First-principles data

According to DFT (PBEsol), MgBe₃Te₄ [#215] (remark: without LO-TO splitting) has a top zone-centre optical mode of 482 1/cm.

According to PBEsol+DMFT, WFeSr₂O₆ [#225] has a maximum long-time d-shell magnetic moment in the paramagnetic phase of 3.802 Bohr magnetons and a largest instantaneous d-shell magnetic moment of 3.842 Bohr magnetons.

According to PET-MAD-S 1.6 (machine-learned potential), Y₆C₃Se₂S [#12] ((001) in-plane biaxial strain of +1.5%) has a mean atomic volume of 20.3 Å³ per atom.

At the r2SCAN meta-GGA level, Al₃GaBP₅ [#160] ((0001) biaxial strain, ε_∥ = +2%, ε_⊥ = 0) (remark: doubtful) shows a mean electronic dielectric constant ε_∞ of 8.571 and a static refractive index n(0) averaged over directions of 2.928.

According to PET-OMat-S+D3(BJ) (machine-learned potential), Al₂In₂PAs₃ [#160] (sheared by +2.25% between the [11̄00] and [112̄0] axes) has a total energy per atom referenced to zero strain of 1.266 meV per atom and a shear stress σ_s of 0.757 GPa.

At the HSE06 hybrid DFT level, ScAlO3 [R3c] shows a calculated band-gap energy of 6.61 eV.

At the r2SCAN+rVV10 level, PbCs₂Cl₃I [#107] (remark: doubtful: it includes the strain energy of another functional's geometry) shows a formation energy from the elements of -1.85 eV atom⁻¹.

At the WC level, HgMgSe₂ [#156] shows a mean atomic volume of 28.1 Å³ per atom.

At the MACE-MPA-0 (machine-learned potential) level, WAs₂ [#187] shows a c44 of 15.39 GPa, a ν_H of 0.362, a longitudinal acoustic velocity (polycrystalline average) of 4.143 km/s, a transverse wave speed c_T in a polycrystalline solid of 1.929 km/s and a Debye temperature from elastic wave velocities of 242.9 K.

At the PET-OMAD-S (machine-learned potential) level, GaBN₂ [#8] shows a mean atomic volume of 8.4 Å³ per atom.

At the TM level, InZnIrZr [#216] shows a mean atomic volume of 17.1 Å³ per atom.

According to r2SCAN meta-GGA, Ga₂ZnAgLa [#119] has an ab-plane electron-phonon resistivity at room temperature of 16.75 μΩ-cm, a c-axis ρ_e-ph at room temperature of 12.44 μΩ-cm, an e-ph coupling constant of 0.378 and an electron mean free path (EMFP) at room temperature of 10.06 nm.

At the DFT (PBEsol) level, Ir₂RbAs₂ [#139] shows a formation energy from the elements of -0.41 eV atom⁻¹.

According to mTASK, Cu₂Co₃Fe [#10] has an electronic DOS in a window of about ±0.2 eV centered on the Fermi energy of 0.571 states/eV per atom, a spin polarization P close to the Fermi level of -61.52 % and a maximum local spin moment of 2.926 Bohr magnetons.

At the HSE06 hybrid DFT level, Ba2BiNbO6 [R-3] (+2% biaxial strain in the (0001) plane) shows a calculated E_g (direct) of 3.184 eV. As measured, Ba2BiNbO6 (double perovskite, R-3) has a smallest direct gap of 3.24 eV (film, UV-vis transmission and reflection).

According to optB88-vdW, CdGaSbTe [R3m] has a lowest zone-centre optic mode frequency (negative when imaginary) of 29.50 1/cm.

According to PET-OMAD-S (machine-learned potential), AuKRbAs [#40] has a mean atomic volume of 30.3 Å³ per atom.

According to BLYP, SnGaZn [#69] has an electronic DOS in a window of about ±0.2 eV centered on the Fermi energy of 0.378 states/eV per atom.

According to BEEF-vdW, MgBiO3 [R-3] (+1% biaxial strain in the (10-10) plane) has a mean atomic volume of 14.3 Å³ per atom.

At the DFT (PBEsol) level, BiLaLi₂Se₄ [#10] shows a calculated band-gap energy of 1.33 eV.

According to r2SCAN-L, ZrNiCuAl [P-3m1] has a formation energy from the elements of -0.50 eV atom⁻¹.

According to TASK, Sc₂O₂S [#164] has a m_e* of 0.83 m0.

At the r2SCAN meta-GGA level, InPdCoSc [#216] shows a lowest zone-centre optic mode frequency (negative when imaginary) of 139.5 1/cm.

According to rSCAN, Al₂MgB₆ [#191] has an electronic DOS in a window of about ±0.2 eV centered on the Fermi energy of 0.083 states/eV per atom.